Calculated properties

ordered Hf₀.₅Zr₀.₅In₃ in No. 107 by PBEsol → atomic volume 21.6 Å³ per atom
L12 TiCo3 in Pm-3m by PBEsol → K0 105 GPa
Bi₂S₃ (bismuth(III) sulfide), 2D sheet by PBEsol → IP 6.37 eV
ordered Si₀.₅Ge₀.₅ in No. 194 by PBEsol → K0 82 GPa
cinnabar HgTe in P3121, on the lattice of CdTe by LDA (remark: without LO-TO splitting) → highest-frequency Γ mode without LO–TO splitting 170 1/cm; vs lab value: HgTe (zinc blende, F-43m): highest zone-centre phonon 116 cm⁻¹ (film, 1.5 K, resonant Raman scattering)
ordered ScGa₀.₅Al₀.₅O₃ in No. 187, +1.6% strain applied along the [0001] axis by PBE → effective mass of electrons 0.56 m_e
AlGaNAs in P-6m2 by vdW-DF-cx → atomic volume 20.4 Å³ per atom
MgAl in No. 166, -1% strain applied along the [11̄00] axis by PBEsol → electronic density of states near the Fermi level (within about 0.2 eV) 0.421 states/eV per atom, ⟨vF⟩ 11.51 10⁵ m/s, strain energy per atom 0.389 meV per atom, uniaxial tensile stress (negative in compression) -0.701 GPa
ordered PtS₀.₅Se₁.₅ in No. 8 by LDA → electronic density of states near the Fermi level (within about 0.2 eV) 0.210 states/eV per atom
L21 Ni₂MnIn, -2.4% equibiaxial strain in (001) by PBE → atomic volume 13.8 Å³ per atom; vs lab value: unstrained Ni2MnIn (Fm-3m): volume 14.01 Å³/atom (diffraction)
VNbO₄ in No. 65 by r2SCAN (remark: doubtful: it includes the strain energy of another functional's geometry) → formation energy -2.81 eV/atom
Y₂Sc₂InN₅ in No. 160, +1% equibiaxial strain in (0001) by PBEsol → orientationally averaged effective hole mass (harmonic average) 0.608 m_e, strain energy per atom 3.187 meV per atom, average in-plane stress (tensile positive) 4.010 GPa
zinc-blende ZnO by GW (G0W0 from PBE) → theoretical bandgap energy 1.89 eV; vs lab value: band gap 3.27 eV (zinc blende)
ordered Sn₀.₅Ge₀.₂₅Si₀.₂₅O₂ in No. 65 by PBE → a-axis lattice constant 6.428 Å, lattice constant b 6.566 Å, lattice parameter c 6.071 Å, mass density 6.041 g/cm3, average nearest-neighbour interatomic distance 1.881 Å, minimum first-shell coordination distance d_min of Sn 2.044 Å
Cd4SeTe3 in Cm, +1.2% biaxial strain in the (100) plane by r2SCAN → orientationally averaged effective hole mass (harmonic average) 0.224 m_e, strain energy per atom 1.915 meV per atom, average in-plane stress (tensile positive) 0.870 GPa
ordered Hf₀.₂₅Ti₀.₇₅Si in No. 6, -2% equibiaxial strain in (001) by rSCAN → electronic density of states near the Fermi level (within about 0.2 eV) 0.275 states/eV per atom
Ge₆SSe₃Te₂ in No. 12 by PET-MAD-S 1.6 (machine-learned potential) → atomic volume 23.7 Å³ per atom
InNbC₂ in No. 186 by MACE-MPA-0+D3(BJ) (machine-learned potential) → atomic volume 15.4 Å³ per atom
H₂MnO₂ in No. 12, +2% strain applied along the [100] axis by rev-vdW-DF2 → atomic volume 8.8 Å³ per atom; vs lab value: unstrained H2MnO2 (P-3m1): volume 8.20 Å³/atom (300 K, diffraction)
Ta₃AlC₂ MAX phase, +2% equibiaxial strain in (0001) by RPBE → electronic density of states near the Fermi level (within about 0.4 eV) 0.266 states/eV per atom
ordered HfGe₀.₅Si₀.₅O₄ in No. 12 by PBEsol → atomic volume 10.5 Å³ per atom
La₃YO₆ in No. 8 by BLYP+D3(BJ)-ATM (remark: doubtful) → effective mass of electrons 1.63 m_e
W₂Ag in No. 69 by PBEsol → a-axis lattice constant 3.165 Å, lattice constant b 4.371 Å, lattice parameter c 13.90 Å, mass density 16.42 g/cm3, average nearest-neighbour interatomic distance 2.698 Å
Hf₂Ge₃O₁₀ in No. 12 by PBEsol → effective mass of electrons 0.35 m_e
ordered RuGe₀.₅Si₀.₅ in No. 123, +2% equibiaxial strain in (110), other strain components zero by PBE → electronic density of states near the Fermi level (within about 0.2 eV) 0.188 states/eV per atom, strain energy per atom 15.87 meV per atom, average in-plane stress (tensile positive) 8.792 GPa
YPtBi in F-43m by PBEsol → softest optical mode frequency at q = 0 (negative if unstable) 116.8 1/cm
SnPb in No. 225 by PET-OMat-S (machine-learned potential) → atomic volume 31.7 Å³ per atom
BaSb₂ in No. 205 by PET-OMat-S (machine-learned potential) → E − E(P21/m) 471.9 meV per atom
PdNi in No. 221 by PBEsol (remark: doubtful: it includes the strain energy of another functional's geometry) → formation energy 0.10 eV/atom
Ge₂Sc₂Te₅ in No. 156 by vdW-DF-cx → electronic density of states near the Fermi level (within about 0.4 eV) 0.247 states/eV per atom, relative energy vs. the P3̄m1 ordering with 29% heteroatomic pairs 6.488 meV per atom
epsilon-molybdenum(VI) oxide by LDA → theoretical bandgap energy 1.68 eV; vs lab value: MoO3 (Pnma): optical gap 3.1 eV (commercial sample, approximate, optical absorption edge)
In₃Ga₂AlP₆ in No. 156 by PET-OMat-S (machine-learned potential) → C44 32.10 GPa